Simulation summary

rhombohedral ScLaP2 in #166 was studied in GGA-PBEsol, where its volume equals 22.2 Å³/atom.
Within HSE, monoclinic CdZnSnCaO4 in #6 is found to have a volume of 16.5 Å³/atom.
monoclinic AuAsTe in #12 was studied in r²SCAN, where its volume equals 24.7 Å³/atom.
Within GGA-PBEsol, trigonal ZnPd2Mg6 in #164 is found to have a volume of 17.6 Å³/atom.
tetragonal AlIn4P3Sb2 in #119 was studied in r2SCAN+D3(BJ)-ATM, where its volume equals 27.9 Å³/atom.
cubic PdMoTi2 in #225 was studied in PET-MAD-S 1.6 (machine-learned potential), where its volume equals 15.5 Å³/atom.
tetragonal AlCuCoTa in #99 was studied in MACE-MPA-0 (machine-learned potential), where its volume equals 13.4 Å³/atom.
Within MACE-MPA-0 (machine-learned potential), PdPtNi2Si2 in P21/m is found to have a volume of 12.8 Å³/atom.
Within HSE, rhombohedral BiSc3N in #166 is found to have a volume of 17.9 Å³/atom.
monoclinic Al6PAs2Sb3 in #8 was studied in GGA-PBEsol, where its volume equals 25.5 Å³/atom.
ZrSn2S6 in P-31m was studied in r2SCAN+D3(BJ), where its volume equals 23.3 Å³/atom.
monoclinic Pb2NaRbSb2 in #8 was studied in r²SCAN, where its volume equals 36.8 Å³/atom.
orthorhombic VHfO4 in #26 was studied in GGA-PBEsol, where its volume equals 17.4 Å³/atom.
Within PET-MAD-S 1.6 (machine-learned potential), cubic Po4S5O3 in #215 is found to have a volume of 20.4 Å³/atom.
hexagonal Ir2Co3Y in #191 was studied in GGA-PBEsol, where its volume equals 14.7 Å³/atom.
rhombohedral BeK4P2 in #166 was studied in r2SCAN+D3(BJ)-ATM, where its volume equals 31.5 Å³/atom. Experimentally, BeK4P2 (R-3m) has a volume of 32.36 Å³/atom (diffraction).
Within PET-OMat-S (machine-learned potential), rhombohedral chromium aluminum carbide (Cr2AlC) in #160 is found to have a volume of 11.1 Å³/atom.
tetragonal Ag2SrTe2 in #139 was studied in r²SCAN, where its volume equals 27.9 Å³/atom.
Within GGA-PBEsol, monoclinic V3AlO6 in #8 is found to have a volume of 9.7 Å³/atom.
In5AlAs2P4 in P1 was studied in r²SCAN, where its volume equals 25.6 Å³/atom.
Within r2SCAN+D3(BJ), In5SbTe9 in P31m is found to have a volume of 32.1 Å³/atom.
cubic Au12Ge in #204 was studied in PET-OMat-S (machine-learned potential), where its volume equals 18.3 Å³/atom.
La2CoRhO6 in R-3 was studied in GGA-PBEsol, where its volume equals 11.8 Å³/atom.
Within r2SCAN+rVV10, Hf3ZrAu4In2 in Amm2 is found to have a volume of 19.8 Å³/atom.